Computed values

adlayer of Cp on Si-terminated Mo3Si(110), lateral cell area: 1.35 nm² by optB88-vdW//rev-vdW-DF2 (remark: not checked against measurements) => mean formation energy per adsorbate (5.2 per nm², against CH4(g) and H2(g)) 5.82 eV, mean formation energy per adsorbate (5.9 per nm², against CH4(g) and H2(g)) 6.02 eV
the reaction Ir(EtCp)(CO)* → Ir(CO)* + (EtCp)* on Ir(111) by RPBE//rev-vdW-DF2 (remark: this method puts whole depositions too far uphill) => reaction energy (each species adsorbed separately) 0.73 eV
Ru(0001), with a quarter layer of O in hcp hollows (2×2), surface Ru atom (bonded to O and 9 Ru, and to Zr of the adsorbate; 1.2 Å below the adsorbate-free surface's top heavy atom) beside intact adsorbed ZrCl4, coverage 0.99 per nm² by r2SCAN ΔSCF on r2SCAN+rVV10 geometries (remark: its lab check passed, but had no case like this) => core-level Ru 3d5/2 binding energy (from the Fermi level, calibrated to one measured line) 279.71 eV, core-level Ru 3d5/2 binding-energy shift (relative to the substrate's own line) -0.28 eV, initial-state part of the Ru 3d5/2 shift (relative to the substrate's own line) -0.31 eV, final-state (screening) part of the Ru 3d5/2 shift (relative to the substrate's own line) 0.03 eV
anatase TiO2 with 1 Lu for Ti and 1 interstitial H in 8 formula units, lowest arrangement found, stress-free, space group Cm, the ideal anatase cell's axes a ≤ b by r2SCAN+rVV10 (remark: not checked against measurements; includes local shifts around the defects) => mean polar displacement of Ti along a 0.000 Å, mean polar displacement of Ti along b 0.036 Å, mean polar displacement of Ti along c 0.028 Å
Si-O bond-breaking step in wet etching of low-k SiCOH (modeled by the Si(OSiH3)2(CH3)-OSiH3 cluster) by H3PO4 in water, with 3 extra explicit water molecules and 1 M etchant, via a direct route with no adduct, other than the lowest route identified by PBE0-D3(BJ)/SMD//B3LYP-D4 (remark: this method missed its lab check) => Gibbs energy barrier at 25 °C (largest rise from the reactants or any minimum reached first) 95.7 kJ/mol
clean TiN(100), (2,4-dimethylpentadienyl)(ethylcyclopentadienyl)ruthenium adsorbed on a full inhibitor layer of bis(dimethylamino)dimethylsilane (bound by SiMe2(NMe2)2 → SiC4H12N* + C2H6N*; 1.1 per nm²), less one molecule per cell,, slab cell with a surface area of 1.78 nm² by transition-state theory on rev-vdW-DF2//r2SCAN+rVV10 (remark: not checked against measurements; its electronic state is in doubt; with estimated vibrations) => Arrhenius activation energy of molecular desorption (250 °C) 0.88 eV, log10 of the rate constant of molecular desorption in s⁻¹ (150 °C) 8.4, log10 of the rate constant of molecular desorption in s⁻¹ (250 °C) 10.4, log10 of the rate constant of molecular desorption in s⁻¹ (350 °C) 11.8
electron-induced heterolytic cleavage of gas-phase RhBr into the Rh cation and the Br anion by CCSD(T)//ωB97X-D3(BJ) (remark: not checked against measurements; an atom's spin-orbit lowering may be too small) => thermochemical threshold energy at 0 K 7.20 eV
[Cd(C3H2O4)(H2O)6] (solvent: water), distorted capped trigonal prismatic, singlet, ligand bound by 1 carboxyl O; ligand, in any protonation state: malonate by ωB97M-V/SMD//B3LYP-D4 with no outer waters => intrinsic atomic orbital charge on Cd 1.59 e, intrinsic atomic orbital charge on the malonate ligand -1.66 e, mean intrinsic atomic orbital charge per water ligand 0.01 e, intrinsic atomic orbital charge on the most positive H 0.430 e
bare Mo(110) substrate, ordered monolayer of the thiol C8H18S (R-SH → RS* + ½ H2, R = octyl), coverage 4.77 molecules nm⁻², 1 per surface cell by optB88-vdW on rev-vdW-DF2 geometries (remark: not checked against measurements) => reaction energy per molecule (from the uncoated surface and the gas, negative if favourable) -3.25 eV
low quartz (silica), C dopant on a Si site neighboring a vacant O site, charge -2, atom: C with 2 O at 1.42 to 1.45 Å and 1 Si at 1.82 Å, part of the defect by r2SCAN ΔSCF (remark: such values missed their lab check) => core-level C 1s binding-energy shift (relative to C on Si's site at charge 0) -8.88 eV, initial-state part of the C 1s shift (relative to C on Si's site at charge 0) -7.81 eV, final-state (screening) part of the C 1s shift (relative to C on Si's site at charge 0) -1.07 eV
3C-silicon carbide [F-43m], O dopant on a C site neighboring a vacant C site, 3C polytype, charge +1, spin 1/2, about Cs symmetry, nucleus: Si with 3 C at 1.87 to 1.91 Å and 1 Si at 2.63 Å, with the most spin, mean of 2 alike by DD-PBE0 on HSE06 geometries (remark: the isotropic part lacks core polarization) => isotropic ²⁹Si hyperfine coupling a -207 MHz, axial ²⁹Si hyperfine coupling b (A∥ = a + 2b) -28.5 MHz
BAs [F-43m], slip by 1/2[1-10] on (111), in the shuffle set, under 2% compressive biaxial strain in the plane by HSE06 on r2SCAN geometries (remark: not checked against measurements) => unstable stacking fault energy (also relaxed sideways) 3170 mJ/m²
capture of a free electron by vapor-phase SeO(OH) with dissociation to SeO⁻ + OH by B2GP-PLYP-D3(BJ)//ωB97X-D3(BJ) (remark: not checked against measurements) => thermochemical threshold energy at 0 K 1.17 eV
cobalt disilicide [Fm-3m], freestanding 0.44 nm thick membrane with (100) surface orientation, made, 3 atomic layers, Si-terminated on both sides, T = 300 K, transport along [001] by RPBE on rescaled r2SCAN geometries (remark: not checked against measurements) => ballistic conductance per width 7.54 G₀/nm, ballistic conductance per cross-sectional area 1.30 ×10¹⁵ S/m², ratio to the bulk's ballistic conductance per area 1.65, ratio to the bulk's conductivity (at the same constant relaxation time) 1.73
SrPdSi [P2_13], r2SCAN-relaxed structure by DFT (r2SCAN) => product ρλ of resistivity and mean free path (constant mean free path) 41.1 ×10⁻¹⁶ Ω m²
H interstitial in 3:1:1 (In:Ga:Zn) amorphous In-Ga-Zn oxide, realization no. 7 of the 168-atom cell, electron chemical potential at the CBM, atomic reference ½H2 by HSE06 (relaxed in HSE06) (remark: a learned potential made the glass; the activation energy is too high, to judge by measurements) => lowest formation energy plus long-range migration barrier (charge +1) -0.15 eV
decomposition of adsorbed Al(CH3CH(CH2)CH3)Br to adsorbed AlBr and CH3CH(CH2)CH3 on the Al/Sc termination of Al3Sc(111) by harmonic transition-state theory on RPBE//rev-vdW-DF2 => log10 of the forward rate constant in s⁻¹ (200 °C) 0.5, log10 of the forward rate constant in s⁻¹ (300 °C) 2.6, log10 of the forward rate constant in s⁻¹ (400 °C) 4.1, log10 of the backward rate constant in s⁻¹ (300 °C, per site at unit coverages) 5.9
substitutional P on a threefold-coordinated Ge site with three Ge neighbors near the Al2O3/Ge(001) interface, interface 2 (lower Ge(001) face in contact with Al2O3), 0.5 Å into the Ge by hybrid DFT (HSE06) (remark: one site in one model; not checked against measurements) => passivation reaction energy (negative if exothermic) exchanging atoms with black P and Ge (Fermi level at mid-gap of Ge) -0.63 eV
Li4Ba3Bi4 [Immm], r2SCAN-relaxed structure, a < b < c by r2SCAN+SOC (remark: without dispersion, so weakly bound layers or chains may lie too far apart) => ballistic conductance per area (across the (111) plane) 0.0902 ×10¹⁵ S/m²
bare W(110), surface W atom (bonded to 10 W, and to C of the adsorbate; level with the adsorbate-free surface's top heavy atom) beside intact adsorbed CO2, coverage 0.88 per nm² by PBEsol ΔSCF on r2SCAN+rVV10 geometries (remark: its lab check passed, but had no case like this; at best metastable, as a reacted form is lower) => core-level W 4f7/2 binding energy (from the Fermi level, calibrated to one measured line) 31.06 eV, core-level W 4f7/2 binding-energy shift (relative to the substrate's own line) -0.33 eV
bare Pt(111) as against amorphous SiO2 with 4.1 × 10¹⁴ OH/cm², initial uptake of MoCl5 after the inhibitor acetylacetone (enol) (100 Pa; a layer with a one-molecule gap in each cell wherever it stays), precursor partial pressure 10 Pa by transition-state theory on rev-vdW-DF2//r2SCAN+rVV10 (no better than guessing on published processes) (remark: this method missed its lab check on sticking probabilities; first steps on ideal surfaces, not a film's selectivity; one patch of a glass that a learned potential made; the limits are for a further step that takes 1 s or no time; the slab has a lower form; this approach missed its lab check on selectivity; uptake on Pt(111) may be too high; uptake on SiO2 may be too low) => lower limit of log10 of the uptake rate on Pt(111) over that on SiO2 (400 °C) 1.1, lower limit of log10 of the uptake rate on Pt(111) over that on SiO2 (550 °C) -1.5, upper limit of log10 of the uptake rate on Pt(111) over that on SiO2 (400 °C) 2.5, upper limit of log10 of the uptake rate on Pt(111) over that on SiO2 (550 °C) 2.8
tetragonal zirconia, interstitial Pt atom, using elemental reference phases for the atomic chemical potentials by hybrid DFT (HSE06) (remark: a lower state may be missing; a hybrid suits this metal reservoir poorly; not checked against measurements) => formation energy with Fermi level in mid gap 5.03 eV, most stable charge with Fermi level in mid gap 2 e, formation energy with Fermi level at valence band top (charge +4) -5.89 eV, formation energy with Fermi level at valence band top (charge +2) -0.71 eV, formation energy with Fermi level at valence band top (charge 0) 6.35 eV
CHF3 on chlorinated rutile TiO2(110) (2.6 terminal Cl and 2.6 bridging Cl per nm²), associative (non-dissociative) adsorption at 0.87 nm⁻² by r2SCAN+rVV10 => shortest bond from adsorbate F to surface Ti 2.36 Å, largest change in C-F bond length on adsorption 0.043 Å, largest change in C-H bond length on adsorption -0.002 Å
aqueous-phase [MoO2(H2PO4)2(OH)(H2O)]−, distorted octahedral, singlet, ligand bound by 2 phosphoryl O, protonated at phosphoryl O ×4; ligand, in any protonation state: phosphate by B3LYP-D4/C-PCM with no outer waters => shortest bond length from Mo to the ligand's phosphoryl O 2.010 Å, longest bond length from Mo to the ligand's phosphoryl O 2.215 Å, bond length from Mo to oxo 1.702 Å, bond length from Mo to hydroxide 1.921 Å, bond length from Mo to water 2.402 Å
hydroxylated bixbyite In2O3(111), with 3.4 bridging OH per nm², band of the bend of OH bonded to two In (one mode per cell) at the reacting site before the step O-H* + SiMe3(NMe2) → O-SiMe3* + HNMe2, 1.8 nm² cell by DFT-PBEsol (remark: such values missed their lab check in r2SCAN+rVV10) => harmonic wavenumber 748 cm-1
LiRuIn2 [Fm-3m] by DFT-PBEsol => lattice constant a 6.426 Å; vs experiment: a = 6.439 Å (diffraction)
OsAl [Pm-3m], off-center C on the Al site by RPBE (remark: not checked against measurements) => formation energy relative to that of C's most stable site (extreme Os-rich limit, where a native defect costs no energy) 0.88 eV, formation energy relative to that of C's most stable site (extreme Al-rich limit, where a native defect costs no energy) 1.86 eV, formation energy relative to that of C's most stable site (chemical potentials midway between their two extremes) 1.37 eV
C2H5 adsorbed on Ni(111) by optB88-vdW//rev-vdW-DF2 (remark: the same calculation in rev-vdW-DF2 missed its lab check) => formation energy (against CH4(g) and H2(g)) 1.11 eV
amorphous InGaZnO4, O atom (neighbours In at 2.07 Å (which has 5 O), Zn at 2.08 Å (4 O), In at 2.12 Å (5 O); 2.0 Å from the defect) at an O vacancy holding one H (charge -1; as H on metal; the missing O was bonded to 3 In and 1 Zn; nearest metals Zn at 1.5 Å, Zn at 1.7 Å, Zn at 1.8 Å, Zn at 2.4 Å and Zn at 3.2 Å) by r2SCAN ΔSCF (remark: not checked against measurements; a learned potential made the glass; metals trap two of the electrons, and in HSE06 such forms are almost never as stable as charge +1; includes a lasting rearrangement of the glass; without the cell's charged background, about 0.2 eV higher per unit of positive charge) => core-level O 1s binding-energy shift (relative to its element's mean in the defect-free film) -1.22 eV
bond scission in adsorbed SiH3OC(CH3)(CHC(CH3)(O)) yielding the adsorbates SiH2OC(CH3)(CHC(CH3)(O)) and H on the Si-terminated (011) facet of IrSi (cell edges b < a < c) by r2SCAN+rVV10//rev-vdW-DF2 (remark: not checked against measurements; a lower, chelated state may have been missed) => reaction energy (each species adsorbed separately) -2.41 eV
short-circuited Rh/BaTiO3/Rh heterostructure (tetragonal P4mm film, all layers (001)-oriented), 17 cation planes thick, ending in BaO, fcc Rh strained to fit the film, abrupt single-domain model by PBEsol on r2SCAN+rVV10 geometries (remark: the same calculation in r2SCAN+rVV10 missed its lab check; a band edge may be pinned at the Fermi level; includes any change in the interface's bonding) => change in the electron barrier on polarization switching (pointing away from the electrode minus toward it) -0.35 eV
amorphous In-Ga-Zn oxide (In:Ga:Zn = 1:2:1), Ga atom (bonded to 4 O; 3.06 Å from the defect) at interstitial H (charge -1; as H on metal; nearest metals Ga at 1.6 Å, Zn at 2.1 Å, Ga at 2.7 Å, Ga at 3.1 Å and Ga at 3.2 Å) by DFT (r2SCAN) (remark: such values missed their lab check; a learned potential made the glass; usually not the lowest form at this charge; includes a lasting rearrangement of the glass; the sign means little, as η is near 1) => quadrupole coupling C_Q of ⁷¹Ga -13.5 MHz, field-gradient asymmetry η 0.96